orthorhombic LaAlO3 [Imma, orthorhombic], neutral La vacancy defect, 40-atom cell, from the pure elements
functional: PBEsol
formation energy: 12.47 eV

tetragonal Ba2AlTaO6 [P4/mmm, tetragonal], neutral Al vacancy defect, 40-atom cell
functional: PBEsol
mean outward NN displacement Δr around the defect: 0.218 angstrom
maximum displacement of a host atom from its unrelaxed position: 0.220 angstrom

α-LiAlO2 [R-3m, rhombohedral], (11-20)-oriented surface, 8.4 Å film
functional: PBE+D3
remark: doubtful: it includes the strain energy of another functional's geometry
surface energy per unit area: 2.45 J m-2

half-Heusler LiZnAs [F-43m, cubic]
functional: LDA
mean atomic volume: 16.2 Å^3/atom

GaBS2 [P-6m2], under -1.2% of biaxial strain in the (0001) plane (on the ordered crystal's own axes)
functional: LDA
computed max. energy gap near EF: 1.301 eV
computed energy separation between the highest filled and lowest empty states: 1.301 eV

rhombohedral ZnSiN2 [R3m, rhombohedral], N-site C (next to 1 Si), 1 in 14
functional: HSE06
computed max. energy gap near EF: 0.871 eV
computed energy separation between the highest filled and lowest empty states: 0.000 eV
net spin magnetisation per cell: 1 Bohr magnetons
highest spin moment of any atom: 0.255 Bohr magnetons

ZnCdHfSnO6 [R3]
functional: PBE
remark: doubtful: it includes the strain energy of another functional's geometry
E_mix (ref. Zn2HfSnO6 and Cd2HfSnO6, both R3): 14.30 meV/atom

YInTe2Cl2 [Pc]
functional: PET-OMat-S+D3(BJ) (machine-learned potential)
lowest zone-center optical phonon frequency (negative if imaginary): 36.28 1/cm

L21 Ni2ZnGe, neutral Ge vacancy defect, 32-atom cell, from the pure elements
functional: r²SCAN
formation energy: 1.42 eV

tetragonal Na4SnS4 [P-42_1c, tetragonal], (001)-oriented surface, 3.5 Å film
functional: WC
ionization potential (IP): 5.44 eV

rhombohedral ordered SnS1.5Te0.25Se0.25 [R3m, rhombohedral]
functional: PBEsol+D3(BJ)
remark: doubtful: the gap is so narrow that the bands may be inverted
average electron effective mass: 0.44 m_0

monoclinic ordered W0.5Mo0.5Te2 [C2/m, monoclinic], 2D sheet, 1 layer
functional: HSE06@PBE
computed bandgap energy: 1.62 eV

hexagonal MoSSe [P6_3mc, hexagonal], 2D sheet, 3 layers
functional: LDA
cleavage energy: 0.38 J m-2

monoclinic SnPtS2Se2 [Pm, monoclinic]
functional: vdW-DF-cx
remark: doubtful: it includes the strain energy of another functional's geometry
ΔEf: -0.46 eV per atom

HgZnO2 [Cmmm]
functional: PBE
mean atomic volume: 15.9 Å^3/atom

orthorhombic PtSi [Pnma, orthorhombic], (001)-oriented surface, 11.8 Å film
functional: PBEsol
mean distance to the closest neighbouring atom: 2.405 angstrom
geometric slab thickness excluding atomic radii: 10.85 angstrom
shortest interatomic distance d_min: 2.366 angstrom

orthorhombic TiPtSi [Pnma, orthorhombic], (010)-oriented surface, 3.8 Å film
functional: PBE
E_vac − EF: 4.43 eV

LiNbO3-type LiTaO3
functional: PBE0@PBE
computed bandgap energy: 6.42 eV
observed: band gap 4.7 eV

monoclinic ScInO3 [C2/m, monoclinic], (100)-oriented surface, 5.8 Å film
functional: LDA
ionization potential (IP): 6.94 eV

Sr8H8Br7Cl [C2/m], middle pair
functional: SevenNet-l3i5+D3(BJ) (machine-learned potential)
pair interaction energy E_int (negative values indicate attraction): -0.003 eV

monoclinic PtNiCu2 [C2/m, monoclinic], (010)-oriented surface, 6.6 Å film
functional: optB88-vdW
E_vac − EF: 4.72 eV

Ag3In [P-3m1], (10-10) surface, 10.4 Å film
functional: PBEsol
surface energy per unit area: 0.59 J m-2

tetragonal In2GaAs3 [I-4m2, tetragonal], (100)-oriented surface, 8.4 Å film
functional: PBE
remark: doubtful: it includes the strain energy of another functional's geometry
surface energy per unit area: 0.45 J m-2

rhombohedral CdZnNBr [R3m, rhombohedral], (11-20)-oriented surface, 3.5 Å film
functional: PBE
mean distance to the closest neighbouring atom: 2.182 angstrom
geometric slab thickness excluding atomic radii: 2.438 angstrom
shortest interatomic distance d_min: 1.914 angstrom

monoclinic InVC2 [Cm, monoclinic], In-site Hf, under +1.5% of biaxial strain in the (11-20) plane (on the ordered crystal's own axes), 25% Hf
functional: rev-vdW-DF2
computed max. energy gap near EF: 0.701 eV
computed energy separation between the highest filled and lowest empty states: 0.000 eV

GaSb, slab cut parallel to the (10-10) plane, about 8 Å thick, with P for the outermost Sb
functional: PBEsol
EA: 4.70 eV

beta-InGaO3, (100)-oriented surface, 12.9 Å film
functional: HSE06@PBE
remark: doubtful: differences from other cells or methods may come from unequal k-meshes, smearings or other settings
computed direct band gap: 3.163 eV
observed: bulk InGaO3 (β-Ga2O3 type, C2/m): band gap 3.3 eV (approximate)

tetragonal KInSe2 [I-42d, tetragonal]
functional: PBE
ΔEf: -0.89 eV per atom

TaCr4NbC6 [Pmmm]
functional: PBEsol
remark: doubtful
net magnetic moment μ: 0.44 μB per atom

A-La2O3, (11-20)-oriented surface, 3.9 Å film
functional: PBEsol
mean distance to the closest neighbouring atom: 2.232 angstrom
geometric slab thickness excluding atomic radii: 1.990 angstrom
shortest interatomic distance d_min: 2.211 angstrom

Ga2AlN3 [R3]
functional: PBE+D3(BJ)
computed max. energy gap near EF: 2.499 eV
computed energy separation between the highest filled and lowest empty states: 2.499 eV
observed: Ga2AlN3 (alloy, P63mc): band gap 4.09 eV (film, photoluminescence peak)

hexagonal WSiC2 [P6_3mc, hexagonal], (11-20)-oriented surface, 7.8 Å film
functional: PBEsol
computed bandgap energy: 0.00 eV